Simulation summary

Crystal & Symmetry & Case & Theory & Remark & Result & experimental value \\
\hline
tetragonal Ga4Sb2SeSn & I-42m & - & LDA & doubtful: it includes the strain energy of another functional's geometry & formation enthalpy -0.16 eV atom⁻¹ & - \\
trigonal CuF6LiNa & P-31c & - & HSE & - & maximum site-projected spin moment 0.556 μB & - \\
rhombohedral CdPbSTe & R3m & - & HSE & - & theoretical VBM–CBM gap 0.63 eV & - \\
hexagonal Pd3V & P63/mmc & under biaxial strain of -0.75% in the (0001) plane & HSE & - & theoretical VBM–CBM gap 0.00 eV & - \\
orthorhombic MgPbS2 & Pmc21 & - & GGA-PBEsol & - & static k value 15.7 & - \\
ferroelectric orthorhombic O2Zr & - & (010) plane strained biaxially by +3%, remaining dimensions unchanged & HSE & - & theoretical lowest direct band-gap energy E_dir 5.827 eV; hole effective mass (harmonic mean over directions) 2.336 m₀; strain energy per atom 23.64 meV atom⁻¹; mean in-plane normal stress in the tension-positive convention 8.861 GPa & unstrained O2Zr (monoclinic, P21/c): smallest direct gap 5.3 eV (electron energy loss spectroscopy) \\
monoclinic Ir10NbZr & C2/m & - & r²SCAN & - & formation enthalpy -0.44 eV atom⁻¹ & - \\
trigonal Mg2O4Si & P-3m1 & under biaxial strain of -1.6% in the (0001) plane & PET-MAD-S 1.6 (machine-learned potential) & - & V/N 10.1 Å³ per atom & unstrained Mg2O4Si (Pnma): volume 10.37 Å³/atom (diffraction) \\
Ba2Zn7Ga & P-4m2 & - & GGA-PBEsol & - & formation enthalpy -0.20 eV atom⁻¹ & - \\
rhombohedral AgCu & R-3m & [0001] axis strained uniaxially by +0.75% & vdW-DF-cx & - & V/N 14.4 Å³ per atom & - \\
tetragonal AgCdCsSe2 & I-4m2 & - & BLYP & - & formation enthalpy -0.84 eV atom⁻¹ & - \\
monoclinic Al8As4GaInP6 & Pm & under biaxial strain of +1.5% in the (001) plane & HSE & - & distance from aluminum to the furthest atom in its first coordination sphere 2.468 Å; strain component in the direction normal to (001) -0.808 % & - \\
monoclinic NbS3Te3W2 & Cm & under biaxial strain of -1.2% in the (100) plane & HSE06+D3(BJ) & - & electronic density of states near the Fermi level (within about 0.2 eV) 0.309 states/eV per atom & - \\
hexagonal Ge3V5 & P63/mcm & under biaxial strain of -1.5% in the (0001) plane & r²SCAN & doubtful & electronic density of states near the Fermi level (within about 0.4 eV) 0.689 states/eV per atom; spin polarization near EF 8.60 %; maximum site-projected spin moment 1.016 μB; strain energy per atom 8.821 meV atom⁻¹; mean in-plane normal stress in the tension-positive convention -6.642 GPa & - \\
BClBrI & P21/m & - & MGGAC & - & theoretical lowest direct band-gap energy E_dir 4.533 eV & - \\
tetragonal MgMnSe2 & P4/mmm & - & PBEsol+DMFT & not the ground state & maximum PM-phase persistent d-shell moment 4.493 μB; maximum instantaneous local moment of a d shell 4.537 μB & - \\
orthorhombic C2SiZr & Pmm2 & - & r²SCAN & - & electronic density of states near the Fermi level (within about 0.2 eV) 0.359 states/eV per atom & - \\
tetragonal Fe6GaTl & P4/mmm & under biaxial strain of +0.75% in the (001) plane & CHGNet 0.3.0 (machine-learned potential) & doubtful: it relaxed to a cell whose proportions differ from the given one's by over 8% & strain energy per atom 0.275 meV atom⁻¹; mean in-plane normal stress in the tension-positive convention 0.359 GPa & - \\
cubic AtK & F-43m & - & GGA-PBEsol & - & theoretical VBM–CBM gap 3.29 eV & - \\
monoclinic Cl4Cs2O2U & C2/m & under biaxial strain of +2.25% in the (001) plane & GGA-PBEsol & without LO-TO splitting & top zone-centre optical mode 887 cm^-1 & unstrained Cl4Cs2O2U (C2/m): highest zone-centre phonon 922 cm⁻¹ (infrared spectroscopy) \\
trigonal Ga7InS3Se5 & P3m1 & - & HSE12s & - & theoretical lowest direct band-gap energy E_dir 2.031 eV & - \\
tetragonal Co2HfRu2Sc2Ti & P4mm & - & GGA-PBEsol & - & theoretical VBM–CBM gap 0.00 eV & - \\
WO3 & Pbcn & - & r²SCAN & - & V/N 13.5 Å³ per atom & WO3 (P21/c): volume 13.24 Å³/atom (diffraction) \\
tetragonal Bi2In3P & P4/mmm & - & HSE & - & V/N 26.0 Å³ per atom & - \\
monoclinic AgH4Li3Se4 & P2 & - & LDA & doubtful: it includes the strain energy of another functional's geometry & formation enthalpy -0.49 eV atom⁻¹ & - \\
tetragonal AlNi9Sn2 & I4/mmm & ordered, space group I4/mmm, 67% unlike pairs & GAM & - & net spin moment 0.06 μB/atom & - \\
C3H3IO2 & Cmce & at 1.5 GPa & HSE06+D3(BJ) & - & theoretical VBM–CBM gap 3.41 eV & - \\
rhombohedral CaLaOP & R-3m & - & WC & - & theoretical lowest direct band-gap energy E_dir 2.305 eV & - \\
delafossite AgO2Sc & - & - & GGA-PBEsol & - & V/N 13.5 Å³ per atom & - \\
orthorhombic CoScZn & Imma & - & r²SCAN & - & distance from cobalt to the furthest atom in its first coordination sphere 2.969 Å & - \\
monoclinic C3Nb2Ta2Ti2 & C2/m & - & GGA-PBEsol & - & electronic density of states near the Fermi level (within about 0.2 eV) 0.487 states/eV per atom & - \\
monoclinic NiS4W & P2/c & - & r²SCAN & - & V/N 16.6 Å³ per atom & - \\